{"formula": "Zr3GeO8", "sg": "Pmm2", "xc": "MACE-MPA-0 (machine-learned potential)", "remark": "without LO-TO splitting", "ω_max(Γ) [cm^-1]": 773}
{"formula": "SrAl2HfO6", "sg": "P4/mmm", "xc": "DFT (PBEsol)", "length of lattice vector a [angstrom]": 3.675, "lattice constant c [angstrom]": 7.366, "density [g/cm^3]": 6.944, "avg. NN distance r_NN [angstrom]": 1.975}
{"formula": "LiAgTa₂O₆", "sg": "No. 155", "xc": "MACE-MPA-0 (machine-learned potential)", "E_form [eV/atom]": -2.5}
{"formula": "MnNi₂Si", "sg": "No. 225", "xc": "PW91", "total magnetic moment per atom [μB/atom]": 0.9}
{"formula": "Ba₂FeNbO₆", "sg": "No. 123", "case": "P4/mmm-ordered, unlike-pair fraction 33%", "xc": "RPBE", "remark": "not the ground state", "density of states within about 0.4 eV of the Fermi energy [states/eV per atom]": 0.172, "spin polarization around the Fermi energy [%]": -46.16, "largest local magnetic moment (spin contribution) [Bohr magnetons]": 3.761}
{"formula": "perovskite-type LaRh₃B", "case": "at 4 gigapascals", "xc": "r2SCAN meta-GGA", "ν_VRH": 0.337, "speed of sound (longitudinal, polycrystalline) [km/s]": 5.375, "transverse sound velocity v_t of the polycrystalline aggregate [km/s]": 2.666, "Debye temperature from elastic wave velocities [K]": 360.2}
{"formula": "CsNiZn3F9", "sg": "P-6c2", "xc": "PBE+U", "E_form [eV/atom]": -2.6}
{"formula": "W₃NbS₄Te₄", "sg": "No. 6", "case": "under biaxial strain of -2.4% in the (010) plane", "xc": "rev-vdW-DF2", "density of states within about 0.4 eV of the Fermi energy [states/eV per atom]": 0.340}
{"formula": "InCu₃O₂", "sg": "No. 166", "case": "under biaxial strain of +0.8% in the (0001) plane", "xc": "DFT (PBEsol)", "length of lattice vector a [angstrom]": 5.786, "lattice constant c [angstrom]": 9.641, "density [g/cm^3]": 6.013, "avg. NN distance r_NN [angstrom]": 1.939, "shortest In–neighbor distance in the first coordination shell [angstrom]": 2.452, "longest In–X distance (X = first-shell neighbor) [angstrom]": 2.452}
{"formula": "RuNiAl₂", "sg": "No. 123", "case": "[001] axis strained uniaxially by +1.6%", "xc": "DFT (PBE)", "average volume per atom [Å^3/atom]": 13}
{"formula": "Fe₂Pt₃Pd₃", "sg": "No. 99", "xc": "TPSS", "density of states within about 0.2 eV of the Fermi energy [states/eV per atom]": 0.937, "spin polarization around the Fermi energy [%]": -39.07, "largest local magnetic moment (spin contribution) [Bohr magnetons]": 3.250}
{"formula": "α-Sr3P2O8", "sg": "R-3m", "case": "+0.8% biaxial strain in the (0001) plane", "observed": "unstrained Sr3P2O8 (R-3m): volume 12.76 Å³/atom (300 K, diffraction)", "xc": "MACE-MPA-0 (machine-learned potential)", "average volume per atom [Å^3/atom]": 13}
{"formula": "hcp Zn", "observed": "C44 40 GPa (single crystal), Poisson's ratio 0.25 (hcp), longitudinal speed of sound 3.98 km/s (polycrystal, textured drawn bar, 30 deg from bar axis, ultrasonic), transverse speed of sound 2480 m/s, or 2.48 km/s, Debye temperature 327 K (low-temperature value)", "xc": "PET-OMat-S (machine-learned potential)", "remark": "doubtful: it relaxed to a cell whose proportions differ from the given one's by over 8%", "elastic stiffness constant C44 [GPa]": 24.42, "ν_VRH": 0.378, "speed of sound (longitudinal, polycrystalline) [km/s]": 3.482, "transverse sound velocity v_t of the polycrystalline aggregate [km/s]": 1.543, "Debye temperature from elastic wave velocities [K]": 210.0}
{"formula": "TiTa", "sg": "No. 65", "case": "under biaxial strain of -0.5% in the (010) plane", "xc": "r2SCAN meta-GGA", "average volume per atom [Å^3/atom]": 17}
{"formula": "Rb2Ca2Cl5Br", "sg": "Cmmm", "xc": "PBE0@PBE", "calculated band gap E_g [eV]": 6.7}
{"formula": "AlB₃N₄", "sg": "No. 44", "xc": "PBE+D3(BJ)", "calculated band gap E_g [eV]": 2.3}
{"formula": "Nb", "sg": "Im-3m", "case": "at 12 GPa", "observed": "Nb (Im-3m) at ambient pressure: melting point 2740 K (approximate)", "xc": "DFT (PBEsol)", "density of states within about 0.2 eV of the Fermi energy [states/eV per atom]": 1.384, "average v_F [10⁵ m/s]": 6.055, "melting temperature [K]": 3125}
{"formula": "Y2Sc5N7", "sg": "R-3m", "xc": "r2SCAN meta-GGA", "length of lattice vector a [angstrom]": 3.270, "lattice constant c [angstrom]": 56.06, "density [g/cm^3]": 4.803, "avg. NN distance r_NN [angstrom]": 2.299, "shortest N–neighbor distance in the first coordination shell [angstrom]": 2.285, "longest N–X distance (X = first-shell neighbor) [angstrom]": 2.380}
{"formula": "Na₂CoMnO₄", "sg": "No. 164", "xc": "SevenNet-0 (machine-learned potential)", "average volume per atom [Å^3/atom]": 11}
{"formula": "WMoC", "sg": "No. 119", "case": "[110] axis strained uniaxially by +0.8%", "xc": "DFT (PBEsol)", "mean transverse strain ε_trans [%]": -0.226}
{"formula": "Au₃TaS₂Te₂", "sg": "No. 35", "case": "(010) in-plane biaxial strain of -2.4%, no out-of-plane cell relaxation", "xc": "DFT-LDA", "CBM effective mass [m₀]": 0.27}
{"formula": "Ga3AlAs2Bi2", "sg": "Pm", "xc": "DFT (PBE)", "length of lattice vector a [angstrom]": 7.452, "unit cell dimension b [angstrom]": 4.301, "lattice constant c [angstrom]": 7.506, "density [g/cm^3]": 5.881, "avg. NN distance r_NN [angstrom]": 2.574, "lattice angle β of the conventional cell [°]": 109.3}
{"formula": "TiW", "sg": "No. 65", "case": "under biaxial strain of +1% in the (001) plane", "xc": "PET-OMat-S (machine-learned potential)", "remark": "without LO-TO splitting", "ω_max(Γ) [cm^-1]": 210}
{"formula": "In₃AlO₆", "sg": "No. 146", "xc": "LAK", "calculated band gap E_g [eV]": 2.9}
{"formula": "Mg₃SeTe₂", "sg": "No. 156", "xc": "PBE+D3(BJ)", "wavenumber of the lowest-lying optical phonon at the Brillouin zone centre (negative if imaginary) [cm^-1]": 31.03}
{"formula": "Pb₂SrHfO₆", "sg": "No. 225", "case": "fixed Pb₂SrIrO₆ cell", "xc": "r2SCAN meta-GGA", "density of states within about 0.2 eV of the Fermi energy [states/eV per atom]": 1.068}
{"formula": "CoAl₂O₄", "sg": "No. 227", "observed": "CoAl2O4 (Fd-3m): band gap 3.9 eV (powder, nanostructure, diffuse reflectance)", "xc": "DFT-LDA", "calculated band gap E_g [eV]": 0.4}
{"formula": "VWO₅", "sg": "No. 31", "xc": "SevenNet-l3i5 (machine-learned potential)", "average volume per atom [Å^3/atom]": 13}
{"formula": "o-HfO₂", "sg": "No. 29", "case": "[010] axis strained uniaxially by +1.6%", "xc": "DFT (PBEsol)", "CBM effective mass [m₀]": 1.78}
{"formula": "GeBi2Se2Te2", "case": "sheet", "xc": "DFT-LDA", "calculated band gap E_g [eV]": 0.2}
{"formula": "SnGe₂SiO₈", "sg": "No. 71", "xc": "DFT (PBE)", "calculated band gap E_g [eV]": 2.0}
{"formula": "Be2C", "sg": "Fm-3m", "case": "-0.75% uniaxial strain along [111]", "xc": "WC", "directionally averaged hole effective mass (harmonic mean) [m₀]": 0.314}